First-principles data

Task: estimate the r²SCAN result for orthorhombic GaAu$_{2}$Mg$_{2}$ in Immm, no. 71 (+2% biaxial strain in the (010) plane).
Answer: density of states within about 0.2 eV of the Fermi level 0.278 states/eV per atom, energy relative to the unstrained cell 5.252 meV/atom and mean in-plane stress, positive in tension 2.295 GPa

Q: What does HSE06 give for rhombohedral ZrTaSn$_{2}$O$_{6}$ in R3m, no. 160?
A: The density of states within about 0.2 eV of the Fermi level is 0.407 states/eV per atom.

Task: estimate the TASK result for Zr3Pd2NiAl3 in P-62m (+1% uniaxial strain along [11-20]).
Answer: density of states within about 0.2 eV of the Fermi level 0.320 states/eV per atom

Task: estimate the HSE06 result for trigonal In$_{3}$Pd$_{2}$ in P$\bar{3}$m1, no. 164.
Answer: density of states within about 0.2 eV of the Fermi level 0.246 states/eV per atom

Task: estimate the PBEsol result for monoclinic CuLi$_{8}$ in C2/m, no. 12.
Answer: density of states within about 0.2 eV of the Fermi level 0.435 states/eV per atom

Task: estimate the r²SCAN result for monoclinic Ni$_{2}$Ir$_{2}$Ge$_{3}$Si in Pm, no. 6 (+1.5% biaxial strain in the (010) plane).
Answer: density of states within about 0.2 eV of the Fermi level 0.287 states/eV per atom, energy relative to the unstrained cell 5.334 meV/atom and mean in-plane stress, positive in tension 3.683 GPa

Q: What does PBEsol give for MoRu3Ni2 in Amm2 (-2% uniaxial strain along [100])?
A: The density of states within about 0.2 eV of the Fermi level is 1.010 states/eV per atom, the energy relative to the unstrained cell is 7.242 meV/atom and the uniaxial stress, positive in tension is -8.788 GPa.

Q: What does vdW-DF2 give for orthorhombic Zr$_{2}$B$_{3}$ in Cmcm, no. 63?
A: The density of states within about 0.2 eV of the Fermi level is 0.381 states/eV per atom.

Task: estimate the PBEsol result for orthorhombic Ag$_{4}$Au$_{2}$Pt in Cmmm, no. 65.
Answer: density of states within about 0.2 eV of the Fermi level 0.304 states/eV per atom

Q: What does PBEsol give for Ta2Mo4C3 in C2/m (C2/m order with 44% unlike pairs)?
A: The density of states within about 0.2 eV of the Fermi level is 0.435 states/eV per atom and the energy relative to the C2/m order with 50% unlike pairs is 16.01 meV/atom.

Q: What does LDA give for Mn3Sn in P63/mmc (at 6 GPa)?
A: The density of states within about 0.2 eV of the Fermi level is 1.466 states/eV per atom, the spin polarisation near the Fermi level is 62.26 % and the largest spin moment on one atom is 1.353 μB.
Measurements on Mn3Sn (P63/mmc) at ambient pressure find an ordered moment of 3 μB (for Mn, by neutron diffraction).

Q: What does HSE06 give for Cu in Fm-3m (+3% uniaxial strain along [001])?
A: The density of states within about 0.2 eV of the Fermi level is 0.219 states/eV per atom and the mean Fermi velocity is 14.89 10⁵ m/s.

Task: estimate the PBEsol result for tetragonal PbMnSr in P4/nmm, no. 129 (on the lattice of SrMnGe).
Answer: density of states within about 0.2 eV of the Fermi level 0.908 states/eV per atom, spin polarisation near the Fermi level -48.54 %, largest spin moment on one atom 2.733 μB and orbital moment of the most magnetic element 0.032 μB

Q: What does PBEsol give for cubic Zn$_{6}$CuPtBa$_{2}$ in Fm$\bar{3}$m, no. 225 (remark: doubtful)?
A: The density of states within about 0.2 eV of the Fermi level is 0.620 states/eV per atom.

Q: What does optPBE-vdW give for orthorhombic InCdPdPt in Pmmm, no. 47?
A: The density of states within about 0.2 eV of the Fermi level is 0.411 states/eV per atom.

Task: estimate the PBEsol result for tetragonal Pd$_{4}$Pt$_{2}$NbZr in P4/mmm, no. 123.
Answer: density of states within about 0.2 eV of the Fermi level 0.915 states/eV per atom

Task: estimate the WC result for WCl3 in Pm-3m (remark: doubtful: a missing or small moment may come from starting with too little spin, or none).
Answer: density of states within about 0.2 eV of the Fermi level 0.980 states/eV per atom and mean Fermi velocity 4.514 10⁵ m/s

Q: What does MS-PBEl give for trigonal Ga$_{6}$Au$_{3}$Pd in P3m1, no. 156 (at 8 GPa)?
A: The density of states within about 0.2 eV of the Fermi level is 0.279 states/eV per atom.

Q: What does LDA give for tetragonal Hg$_{4}$SSe$_{2}$Te in P4mm, no. 99?
A: The density of states within about 0.2 eV of the Fermi level is 0.478 states/eV per atom.

Task: estimate the HSE06 result for anti-ThCr2Si2-type BiGd$_{2}$O$_{2}$ (+3% shear strain between [001] and [100]).
Answer: density of states within about 0.2 eV of the Fermi level 0.107 states/eV per atom, spin polarisation near the Fermi level -1.52 %, largest spin moment on one atom 6.931 μB, energy relative to the unstrained cell 1.328 meV/atom and shear stress 0.679 GPa

Task: estimate the r²SCAN-L result for TaCo2B4 in Immm.
Answer: density of states within about 0.2 eV of the Fermi level 0.274 states/eV per atom

Q: What does PBEsol give for tetragonal Al$_{3}$W in I4/mmm, no. 139?
A: The density of states within about 0.2 eV of the Fermi level is 0.705 states/eV per atom and the mean Fermi velocity is 3.669 10⁵ m/s.

Q: What does LDA+SOC give for tetragonal PdTa in P4/nmm, no. 129 (-1.5% biaxial strain in the (001) plane)?
A: The density of states within about 0.2 eV of the Fermi level is 0.594 states/eV per atom and the mean Fermi velocity is 4.202 10⁵ m/s.

Q: What does PBEsol give for rhombohedral Cu$_{2}$Pt$_{3}$Rh$_{2}$ in R3m, no. 160?
A: The density of states within about 0.2 eV of the Fermi level is 1.259 states/eV per atom.

Task: estimate the GAM result for Pt3AgCd2 in P4/mmm (on the lattice of Pt3AgZn2).
Answer: density of states within about 0.2 eV of the Fermi level 0.281 states/eV per atom

Task: estimate the PBEsol result for rhombohedral ZnAg$_{2}$Sm in R$\bar{3}$m, no. 166 (remark: doubtful).
Answer: density of states within about 0.2 eV of the Fermi level 3.088 states/eV per atom

Task: estimate the HSEsol result for tetragonal Pd$_{2}$EuSi$_{2}$ in P4/nmm, no. 129.
Answer: density of states within about 0.2 eV of the Fermi level 0.398 states/eV per atom, spin polarisation near the Fermi level 7.05 % and largest spin moment on one atom 6.902 μB

Q: What does PBEsol give for trigonal TaSi$_{4}$C$_{5}$ in P3m1, no. 156?
A: The density of states within about 0.2 eV of the Fermi level is 0.282 states/eV per atom.

Task: estimate the WC result for orthorhombic Au$_{5}$Mo$_{3}$ in Pmm2, no. 25.
Answer: density of states within about 0.2 eV of the Fermi level 0.498 states/eV per atom

Task: estimate the PBEsol result for orthorhombic Hg$_{3}$MgSTe$_{3}$ in Pmm2, no. 25.
Answer: density of states within about 0.2 eV of the Fermi level 0.022 states/eV per atom

Task: estimate the PBEsol result for orthorhombic AgNiRhIr in Cmm2, no. 35.
Answer: density of states within about 0.2 eV of the Fermi level 1.485 states/eV per atom, mean Fermi velocity 2.815 10⁵ m/s, spin polarisation near the Fermi level -17.07 % and largest spin moment on one atom 0.584 μB

Task: estimate the r²SCAN result for Mn2Hg2SeTe3 in P3m1.
Answer: density of states within about 0.2 eV of the Fermi level 0.040 states/eV per atom, spin polarisation near the Fermi level 60.00 % and largest spin moment on one atom 4.449 μB